Computed values

Experimentally, Co2MnGa (Fm-3m) has a saturation moment per atom of 1.01 μB (L21, spontaneous magnetisation at 4.2 or 5 K). full-Heusler Co₂MnGa was studied in DFT-LDA, where its magnetic moment per atom equals 1.01 μB/atom.
ordered Ge₀.₂₅Si₀.₇₅O₂ in No. 115 was studied in HSE06@PBE, where its calculated Eg (direct) equals 6.575 eV.
Al2 Ga1 In2 Sb5 in No. 8 was studied in mBJ, where its calculated energy gap equals 0.77 eV.
In experiments on Ni (Fm-3m), the ordered moment is 0.6 μB (for Ni, reduced to saturation at 0 K). Within WC, fcc Ni is found to have an average DOS within approximately ±0.2 eV of the Fermi level of 1.716 states/eV per atom, an average Fermi velocity of 2.779 10⁵ m/s, a spin polarisation in the vicinity of the Fermi level of -79.16 % and a highest spin moment of any atom of 0.637 μB.
Within AM05, CaIn2Sn in P4/mmm is found to have a volume of 25.6 Å^3/atom.
Bi1 In2 Sb1 Te4 in No. 12 was studied in PET-MAD-S 1.6 (machine-learned potential) (remark: without LO-TO splitting), where its ω_max(Γ) equals 122 cm-1.
Co2 Ir1 in No. 164 (-0.8% biaxial strain in the (0001) plane) was studied in DFT (PBEsol), where its volume equals 11.8 Å^3/atom.
Within PET-MAD-S 1.6 (machine-learned potential), SrPd2AsP in I4mm is found to have a K0 of 84 GPa.
Within SevenNet-0 (machine-learned potential), cubic double perovskite Ba₂BiSbO₆ (+2% uniaxial strain along [111], other dimensions held) is found to have an E_strain of 3.579 meV atom⁻¹ and a uniaxial tensile stress (negative in compression) of 3.445 GPa.
Within DFT (PBEsol), Ag1 Mo7 in No. 12 is found to have a volume of 15.5 Å^3/atom.
Within rev-vdW-DF2, Ge1 Sc2 Te4 in No. 119 is found to have a volume of 29.2 Å^3/atom.
Ge1 Sb2 Se2 Te2 in No. 166 (+3% biaxial strain in the (0001) plane, other dimensions held) was studied in DFT (PBEsol), where its calculated energy gap equals 0.00 eV.
Within DFT (PBEsol), Al6 Cu3 Pt1 in No. 6 (-2% uniaxial strain along [001]) is found to have a longest Pt–X distance (X = first-shell neighbor) of 2.898 Å and an average Poisson strain of 0.582 %.
Within GLLB-SC, matlockite PbFCl is found to have an electron effective mass of 0.52 m₀.
Within DFT (r2SCAN), O6 Pb2 Ti1 Zr1 in No. 160 is found to have a calculated energy gap of 2.98 eV.
Within DFT (r2SCAN), Cr1 Cs1 F6 Rb1 in No. 63 is found to have a highest spin moment of any atom of 1.960 μB.
C2 Si1 W1 in No. 160 was studied in r2SCAN+rVV10, where its calculated energy gap equals 0.00 eV.
Al1 Ga5 N6 in No. 157 was studied in PET-MAD-S 1.6 (machine-learned potential), where its volume equals 11.2 Å^3/atom.
ordered Ge₀.₂₅Si₀.₇₅ in No. 156 was studied in GFN1-xTB (tight binding), where its elastic modulus C44 equals 32.02 GPa.
Bi1 Cs4 F12 Ta1 in No. 164 (-3% uniaxial strain along [1-100]) was studied in HSE06@PBE, where its calculated Eg (direct) equals 4.595 eV.
Experimentally, GeO2 (amorphous) at ambient pressure has a density of 3.64 g/cm³. beta-quartz GeO₂ (at 6 GPa) was studied in DFT-LDA, where its lattice parameter along the a axis equals 5.123 Å, its unit cell dimension c equals 6.010 Å, its mass per unit volume equals 3.815 g/cc, its ⟨dNN⟩ equals 1.726 Å, its d_min(O–first shell) equals 1.726 Å and its longest O–X distance (X = first-shell neighbor) equals 1.726 Å.
Experimentally, CuInS2 (I-42d) has a volume of 21.20 Å³/atom (diffraction). Within PET-MAD-S 1.6 (machine-learned potential), chalcopyrite CuInS2 in I-42d is found to have a volume of 21.2 Å^3/atom.
Within SevenNet-l3i5 (machine-learned potential), K1 O6 Sc1 Sn2 in No. 38 (remark: without LO-TO splitting) is found to have an ω_max(Γ) of 718 cm-1.
Within rigid-ion Morse (force field), Ba3GeO5 in I4/mcm is found to have a volume of 17.6 Å^3/atom.
In the lab, unstrained NbN (B1 (NaCl), Fm-3m) shows a density of 8.43 g/cm³. In the lab, unstrained NbN (WC type, P-6m2) shows a = 2.95, c = 2.772 Å (N-deficient, NbN0.80-NbN0.90). Within DFT-LDA, WC-type NbN (-0.5% uniaxial strain along [0001]) is found to have a lattice parameter along the a axis of 2.922 Å, a unit cell dimension c of 2.826 Å, a mass per unit volume of 8.498 g/cc, a ⟨dNN⟩ of 2.200 Å, a d_min(Nb–first shell) of 2.200 Å and a longest Nb–X distance (X = first-shell neighbor) of 2.200 Å.
SnSi4Ge5 in I-4 (-0.8% uniaxial strain along [001]) was studied in DFT-LDA, where its calculated energy gap equals 0.43 eV.
Within HSE06@PBE, Ga3Al3NAs5 in Pmm2 is found to have a calculated energy gap of 1.11 eV.
Within PET-OMat-S (machine-learned potential), PbSnSTe in R3m (+2.4% biaxial strain in the (0001) plane) is found to have an E_strain of 6.111 meV atom⁻¹ and a half-trace of the in-plane stress tensor (compression negative) of 1.357 GPa.
Measurements on MgF2 (P42/mnm) find a volume of 10.73 Å³/atom (diffraction). Within DFT (PBEsol), rutile MgF2 in P42/mnm is found to have a volume of 10.9 Å^3/atom.
Within DFT (r2SCAN), Al1 As6 Ga1 Sc4 in No. 156 is found to have a calculated energy gap of 1.25 eV.
Within DFT (PBE), In1 Ni1 Ti1 in No. 38 is found to have a magnetic moment per atom of 0.20 μB/atom.
Within MACE-MPA-0 (machine-learned potential), Ni1 Ru2 in No. 139 is found to have a minimum optical phonon frequency ω_min at the Γ point (imaginary modes negative) of 148.7 cm-1.